Calculated properties

Crystal & Space group & Case & Theory & Remark & Result & lab value \\
\hline
PtAlIn & P4/mmm & 2 + 2 superlattice & HSE & - & DOS within ~0.4 eV of E$_F$ 0.325 states/eV per atom & - \\
WPtRhCo & Pma2 & 2 + 2 superlattice & SevenNet-0 (machine-learned potential) & - & V/N 14.1 Å³/atom & - \\
CoInSn & P4/nbm & 2 + 2 superlattice & HSE & - & E$_f$ 0.17 eV atom⁻¹ & - \\
Nb$_4$Mn$_3$Fe & Pmmm & - & r²SCAN & - & calculated bandgap 0.00 eV & - \\
Ni$_2$Al$_3$ & I4/mmm & - & r²SCAN & - & V/N 12.5 Å³/atom & - \\
CrSCl & - & 2D sheet & LDA & doubtful & VBM depth below vacuum 6.33 eV & - \\
ZrTiGe$_4$ & Amm2 & - & r²SCAN & - & DOS within ~0.4 eV of E$_F$ 0.327 states/eV per atom & - \\
PtAuAg$_2$ & R3m & - & r²SCAN+rVV10 & doubtful: it includes the strain energy of another functional's geometry & E$_f$ -0.03 eV atom⁻¹ & - \\
Sc$_2$NiRuGa$_2$ & Pmma & 1 + 1 superlattice & r²SCAN+rVV10 & - & DOS within ~0.4 eV of E$_F$ 0.722 states/eV per atom & - \\
Ta$_3$Ru & Cmcm & - & WC & - & DOS within ~0.4 eV of E$_F$ 0.583 states/eV per atom & - \\
Al$_2$Si$_2$SbP & Pm & 1 + 1 superlattice & HSE & - & electron band mass 0.28 mₑ & - \\
YScAu$_2$Cd$_2$ & P4/mmm & 1 + 1 superlattice & PET-OMat-S (machine-learned potential) & - & single-crystal elastic constant C44 28.85 GPa; frequency of the highest optical mode at Γ in the computed cell 179.4 cm^-1; Voigt-Reuss-Hill Poisson ratio ν$_{VRH}$ 0.351 & - \\
BaLaLuO$_2$ & Pmmn & 2 + 2 superlattice & GGA-PBEsol & - & DOS within ~0.4 eV of E$_F$ 0.840 states/eV per atom & - \\
Sc$_2$AlGaN$_4$ & Pm & 1 + 1 superlattice & HSE & doubtful & hole effective mass m$_h$* harmonically averaged over directions 1.244 mₑ & - \\
NiCo$_3$Al$_2$ & P4/mmm & - & GGA-PBEsol & - & E$_f$ -0.33 eV atom⁻¹ & - \\
PtPdFe3 & I4mm & - & HSE12 & - & total magnetic moment per atom 1.96 μB/atom & - \\
PdPtNi$_2$Ge$_2$ & P4mm & 1 + 1 superlattice & LAK & - & DOS within ~0.4 eV of E$_F$ 0.224 states/eV per atom & - \\
Pd$_2$AlSn & Pmc2$_1$ & 1 + 1 superlattice & SOGGA11 & doubtful: it includes the strain energy of another functional's geometry & E$_f$ -0.70 eV atom⁻¹ & - \\
Nb4P2BN & P-6m2 & 2 + 2 superlattice & GGA-PBEsol & - & V/N 13.5 Å³/atom & - \\
AlB2-type HfB$_2$ & - & - & HSE & - & V/N 9.9 Å³/atom & volume = 9.90 Å³/atom (diffraction) \\
SrNiPtGe & P2/c & 2 + 2 superlattice & AM05 & doubtful: it includes the strain energy of another functional's geometry & E$_f$ -0.52 eV atom⁻¹ & - \\
TiCo$_2$CuGa$_2$ & Amm2 & - & r²SCAN & - & E$_f$ -0.22 eV atom⁻¹ & - \\
SrAgBiS$_3$ & P2$_1$/m & - & HSE & - & calculated bandgap 1.90 eV & - \\
SrCaMgPAs & Cmc2$_1$ & - & GGA-PBEsol & - & lattice parameter a 4.290 Å; cell length b 16.53 Å; length of lattice vector c 7.143 Å; calculated density 3.383 g/cc; mean nearest-neighbour distance 2.741 Å; Sr–neighbour distance averaged over the 9 closest atoms 3.348 Å & - \\